DFT (PBE) run on FeNi₂ (space group #139) finished: volume = 11.2 Å³/atom
AM05 run on FeCr2O4 (space group Fd-3m), +2% biaxial strain in the (001) plane (remark: doubtful) finished: density of states within about 0.4 eV of the Fermi level = 0.472 states/eV per atom, spin polarisation near the Fermi level = 88.31 %
B3LYP run on Sn₅S₃Se₇ (space group #8), +0.8% (010) biaxial strain finished: calculated smallest direct gap = 1.742 eV
SCAN run on Cs₂Cu₂Cl₃Br₃ (space group #8) finished: largest spin moment on one atom = 0.575 μB
DFT (PBEsol) run on Zr₂CuSe₄ (space group #227) finished: volume = 22.4 Å³/atom
WC run on VTaO₄ (space group #65) finished: net magnetic moment = 0.32 μB/atom
DFT (PBE) run on Nd₂Mn₄Ni₁₃ (space group #160) finished: formation energy = -0.16 eV/atom
DFT (PBEsol) run on hcp Ni (space group #194), -2.4% (112̄0) biaxial strain finished: density of states within about 0.2 eV of the Fermi level = 1.964 states/eV per atom, mean Fermi velocity = 2.103 10⁵ m/s, spin polarisation near the Fermi level = -82.69 %, largest spin moment on one atom = 0.618 μB, energy relative to the unstrained cell = 13.94 meV/atom, mean in-plane stress, positive in tension = -8.331 GPa; vs observed: unstrained Ni (Fm-3m): ordered moment = 0.62 μB (for Ni, neutron scattering)
vdW-DF run on LiMg (space group #123), constrained to the LiBi lattice finished: density of states within about 0.2 eV of the Fermi level = 0.462 states/eV per atom, mean Fermi velocity = 9.218 10⁵ m/s, elastic constant C11 = 22.48 GPa, elastic constant C12 = -0.82 GPa, elastic constant C13 = 7.09 GPa, elastic constant C33 = 0.64 GPa
PET-OMAD-S (machine-learned potential) run on cubic perovskite PbTiO₃ finished: longitudinal speed of sound in a polycrystal = 5.974 km/s, transverse speed of sound in a polycrystal = 3.311 km/s, elastic Debye temperature = 479.1 K; vs observed: PbTiO3 (P4mm): Debye temperature = 337 K (polycrystal, calorimetric, specific heat)
DFT (PBEsol) run on Zn₂SiGeN₄ (space group #7), -2% (001) biaxial strain finished: longest distance from Zn to its first shell of neighbours = 2.043 Å, strain normal to the (001) plane = 1.547 %
PBE+U run on Li₄Ni₃AlO₈ (space group #166) finished: lattice constant a = 2.875 Å, lattice constant c = 57.63 Å